Simulation summary

PBEsol run on TaMo5N6 (space group C2/m) finished: electronic density of states near the Fermi level (within about 0.4 eV) = 0.412 states/eV per atom
PBE run on HfNI, free-standing 2D crystal finished: electron affinity χ = 4.13 eV
PBE run on γ-Mg2SiO4, [001], [110] shear strain component = +3.6% finished: lowest optical phonon frequency at Γ (imaginary shown as negative) = 189.1 cm^-1
MS2 run on Sn5SiGe6 (space group P3m1), -3% biaxial strain in the (11-20) plane, other dimensions held finished: avg. in-plane stress (+ = tension) = -4.984 GPa
r2SCAN run on GeSi15 (space group Amm2), +1.5% isotropic strain within the (010) plane finished: harmonic mean of the directional hole effective masses = 0.215 m_e, strain energy per atom = 6.089 meV per atom, avg. in-plane stress (+ = tension) = 3.178 GPa
PBE+D4 run on rock-salt InN (space group Fm-3m) finished: formation enthalpy = 0.13 eV per atom; vs experiment: InN (P63mc): formation enthalpy -4.8 kcal/mol (298 K)
RPBE run on tetragonal ZrO2 finished: atomic volume = 11.8 A^3/atom; vs experiment: volume 11.13 Å³/atom (diffraction)
WC run on MoVTe4, sheet finished: electron work function = 4.93 eV